Simulation summary

| compound | symmetry | system | experiment | theory | remark | result |
|---|---|---|---|---|---|---|
| Lu | P63/mmc | - | resistivity 76.6 μΩ cm (in the basal plane, 295 K, handbook value), resistivity 34.7 μΩ cm (along c, 295 K, handbook value), electron–phonon coupling constant 0.31 | r2SCAN | - | resistivity from phonons at 300 K (in the basal plane) 73.53 μΩ cm; resistivity from phonons at 300 K (along c) 32.03 μΩ cm; electron-phonon coupling constant λ 0.658; electrons' mean free path at 300 K 2.284 nm |
| tantalum trialuminide | I4/mmm, tetragonal | lattice parameters set to HfAl3 values | unstrained TaAl3 (I4/mmm): resistivity 141.9 μΩ cm | PBEsol | doubtful | resistivity from phonons at 300 K (in the basal plane) 34.73 μΩ cm; resistivity from phonons at 300 K (along c) 30.28 μΩ cm; electron-phonon coupling constant λ 0.157; electrons' mean free path at 300 K 19.27 nm |
| C1 N2 Nb1 Ta2 | P-6m2, hexagonal | lattice parameters set to NbW2CN2 values | - | r2SCAN | - | resistivity from phonons at 300 K (in the basal plane) 14.02 μΩ cm; resistivity from phonons at 300 K (along c) 68.26 μΩ cm; electron-phonon coupling constant λ 0.306; electrons' mean free path at 300 K 7.985 nm |
| Hf2 N4 Ti1 Zr1 | I-4m2, tetragonal | lattice parameters set to Hf2TiNbN4 values | - | PBEsol | - | resistivity from phonons at 300 K (in the basal plane) 14.18 μΩ cm; resistivity from phonons at 300 K (along c) 17.74 μΩ cm; electron-phonon coupling constant λ 0.729; electrons' mean free path at 300 K 4.782 nm |
| yttrium nickel borocarbide | I4/mmm, tetragonal | - | resistivity 36 μΩ cm (single crystal, 300 K) | PBEsol | - | resistivity from phonons at 300 K (in the basal plane) 26.27 μΩ cm; resistivity from phonons at 300 K (along c) 37.50 μΩ cm; electron-phonon coupling constant λ 0.586; electrons' mean free path at 300 K 4.278 nm |
| hcp osmium | - | +1.6% equibiaxial strain in (0001), other strain components zero | Os (P63/mmc): electron–phonon coupling constant 0.382 (by McMillan's formula, from measured Tc and Debye temperature, Coulomb pseudopotential 0.122, McMillan equation); unstrained Os (hexagonal, P63/mmc): resistivity 9.5 μΩ cm (298 K) | r2SCAN | - | resistivity from phonons at 300 K (in the basal plane) 10.64 μΩ cm; resistivity from phonons at 300 K (along c) 6.412 μΩ cm; electron-phonon coupling constant λ 0.482; electrons' mean free path at 300 K 7.183 nm |
| hcp elemental magnesium | - | - | resistivity 4.48 μΩ cm (hcp, in the basal plane, 298 K), resistivity 3.78 μΩ cm (single crystal, along c, at normal temperature), electron–phonon coupling constant 0.35 (recommended thermodynamic lambda) | r2SCAN | - | resistivity from phonons at 300 K (in the basal plane) 4.316 μΩ cm; resistivity from phonons at 300 K (along c) 3.724 μΩ cm; electron-phonon coupling constant λ 0.226; electrons' mean free path at 300 K 27.14 nm |
| Ti2AlC MAX phase | P63/mmc, hexagonal | at p = 5 GPa | Ti2AlC (P63/mmc) at ambient pressure: resistivity 36 μΩ cm (295 K), resistivity 23 μΩ cm (300 K) | PBEsol | - | resistivity from phonons at 300 K (in the basal plane) 7.841 μΩ cm; resistivity from phonons at 300 K (along c) 29.75 μΩ cm; electron-phonon coupling constant λ 0.149; electrons' mean free path at 300 K 16.57 nm |
| B2 ruthenium monoaluminide | - | (001) plane strained biaxially by -3% | unstrained RuAl (Pm-3m): resistivity 14.3 μΩ cm (polycrystal, 300 K, van der Pauw) | PBEsol | - | resistivity from phonons at 300 K (in the basal plane) 6.289 μΩ cm; resistivity from phonons at 300 K (along c) 6.220 μΩ cm; electron-phonon coupling constant λ 0.358; electrons' mean free path at 300 K 9.367 nm |
| niobium trialuminide | I4/mmm, tetragonal | lattice parameters set to CuAl3 values | - | PBEsol | doubtful | resistivity from phonons at 300 K (in the basal plane) 25.21 μΩ cm; resistivity from phonons at 300 K (along c) 24.07 μΩ cm; electron-phonon coupling constant λ 0.075; electrons' mean free path at 300 K 40.95 nm |
| strontium digallide | P6/mmm, hexagonal | - | - | PBEsol | - | resistivity from phonons at 300 K (in the basal plane) 24.84 μΩ cm; resistivity from phonons at 300 K (along c) 56.98 μΩ cm; electron-phonon coupling constant λ 0.380; electrons' mean free path at 300 K 6.930 nm |
| ditantalum silicide | I4/mcm, tetragonal | - | resistivity 124 μΩ cm (293 K), resistivity 124 μΩ cm (C16) | r2SCAN | - | resistivity from phonons at 300 K (in the basal plane) 43.27 μΩ cm; resistivity from phonons at 300 K (along c) 26.97 μΩ cm; electron-phonon coupling constant λ 0.401; electrons' mean free path at 300 K 5.171 nm |
| N1 Ta1 Ti1 | P3m1, trigonal | lattice parameters set to TiWN values | - | PBEsol | - | resistivity from phonons at 300 K (in the basal plane) 19.74 μΩ cm; resistivity from phonons at 300 K (along c) 12.95 μΩ cm; electron-phonon coupling constant λ 0.190; electrons' mean free path at 300 K 14.21 nm |
| rocksalt tin monoarsenide | - | +2% strain along the [001] axis, no transverse cell relaxation | unstrained SnAs (Fm-3m): resistivity 50 μΩ cm (298 K), electron–phonon coupling constant 0.62 (by McMillan's formula, from transport and heat capacity measurements) | PBEsol | - | resistivity from phonons at 300 K (in the basal plane) 8.223 μΩ cm; resistivity from phonons at 300 K (along c) 10.53 μΩ cm; electron-phonon coupling constant λ 0.536; electrons' mean free path at 300 K 10.81 nm |
| dinickel boride | I4/mcm, tetragonal | - | resistivity 14 μΩ cm (298 K) | PBEsol | - | resistivity from phonons at 300 K (in the basal plane) 9.709 μΩ cm; resistivity from phonons at 300 K (along c) 6.176 μΩ cm; electron-phonon coupling constant λ 0.198; electrons' mean free path at 300 K 10.93 nm |
| beryllium | P63/mmc, hexagonal | - | resistivity 3.21 μΩ cm (in the basal plane, 293 K, critical evaluation of published data) | r2SCAN | doubtful | resistivity from phonons at 300 K (in the basal plane) 2.843 μΩ cm |